Cs₄O(211) [#141] was studied in r2SCAN+rVV10, where its surface energy equals 0.04 J/m2. Within r2SCAN+rVV10, TlBi₂Te(111) [#123] is found to have a surface energy of 0.39 J/m2. Within r2SCAN, Hf₄SiC₂ [#63] is found to have a phonon-limited resistivity along the most conductive direction at room temperature of 24.00 μΩ-cm. Cu₃GeS₄ [#121] was studied in G₀W₀@r2SCAN, where its G0W0 electron lifetime at 2 eV equals 10.2 fs, its single-shot GW inelastic MFP of excited electrons at 2 eV equals 2.6 nm, its single-shot GW inelastic MFP of excited electrons at 5 eV equals 1.2 nm, its G0W0 quasiparticle lifetime of holes 2 eV below the Fermi level equals 1.1 fs and its G0W0 hole inelastic mean free path at 2 eV equals 0.1 nm. Y₂ZrO₅ [#63] was studied in r2SCAN, where its volume equals 15.6 Å³ per atom. Within r2SCAN, MnCoGa₂ [#123] is found to have a volume of 12.8 Å³ per atom. When MnCoGa2 (Fm-3m) is measured, the volume is 12.47 Å³/atom (diffraction). MgIr₃ [#194] was studied in r2SCAN, where its magnetization M equals 0.00 Bohr magnetons per atom. In₂GeTe [#122] was studied in PBEsol, where its modulus of rigidity equals 19 GPa and its E-modulus equals 49 GPa. Within r2SCAN, the (112) surface of Fe6RhSi [P4/mmm] is found to have an E_vac − E_F of 4.73 eV. Within strained cells' stresses (r2SCAN+rVV10), rock-salt MgSe [Fm-3m] is found to have a longitudinal elastic modulus (AMSET input) of 132 GPa. Within r2SCAN+U, CsCoO2 [Cmce] is found to have a volume of 19.3 Å³ per atom. Within r2SCAN, HfTi₃N(201) [#6] is found to have a surface energy of 2.08 J/m2. Mg₆Cu₁₆Si₇ [#225] was studied in PBEsol, where its magnetization M equals 0.00 Bohr magnetons per atom. DyZn₅ [#191] was studied in r2SCAN, where its ρ_ph(300 K) along the best-conducting direction (r2SCAN, SOC-corrected where applicable) equals 13.10 μΩ-cm. Within PBEsol, MnCoAl₂ [#123] is found to have an average current spin polarisation with electron–phonon scattering alone of 42 %, a phonon-limited current spin polarization P, maximized over direction of 47 %, a magnitude of the mean phonon-limited current spin polarization of 42 % and a phonon-limited resistivity along the most conductive direction at room temperature of 9.05 μΩ-cm. Mg₂ZnTe₃ [#9] (gap: HSE06, wavelength: 440, thickness: 500) was studied in r2SCAN with independent particles and HSE06's gap, where absorption reaches 1 per μm, where its E(α = 1 μm⁻¹) equals 2.89 eV. Within r2SCAN, pyrite-type SnO₂(311) [#205] is found to have a surface energy of 1.55 J/m2. Within HSE06, Li₈SiO₆ [#185] is found to have a total (electronic + ionic) dielectric constant of 6.9. Na₂HfSi₂O₇ [#2] (temperature: 300) was studied in HSE06, where its κ_L,c (300 K, BTE, HSE06) equals 2.16 W/mK. Hg₅Pb(101) [#59] was studied in r2SCAN+rVV10, where its surface energy equals 0.50 J/m2. Ho₂PtBr₂ [#166] was studied in r2SCAN, where its luminous transmittance in daylight (10 nm film) equals 78 %, its −ε_1/ε_2 at 633 nm equals 0.00, its 633 nm reflectivity equals 29 % and its polarization-dependent reflectance difference (633 nm) equals 6 points. PtGeSe [#29] was studied in r2SCAN+rVV10, where its bulk modulus K equals 140 GPa. Th₂SI₂ [#166] was studied in r2SCAN, from the optical spectrum, where its plasma frequency of the conduction electrons equals 3.20 eV. Within Meep, on r2SCAN+rVV10, CuHg₂Te₃ [#44] is found to have an ER of the wire-grid polarizer (WGP) at 365 nm of 17.4 dB and a transmission of the wire grid at 365 nm of 69 %.